First-principles data

Within HSE06@PBE, a freestanding sheet of alpha-GeSe in Pnma (4 monolayers) is found to have an electron affinity of 3.51 eV. Measurements on GeSe (Pnma) find an electron affinity of 4.27 eV (ionisation energy less the band gap).
The (11-20) surface of Ga2NAs in P3m1 (3.6 Å film) was studied in DFT (PBE), where its electron affinity equals 3.09 eV.
Within revPBE+D3(BJ), the (11-20) As2GaIn4Sb3 surface in R3m (4.5 Å thick) is found to have an electron affinity of 3.65 eV.
the (010) AgGaSeTe surface in Cm (4.0 Å thick) was studied in r²SCAN+rVV10, where its electron affinity equals 4.35 eV.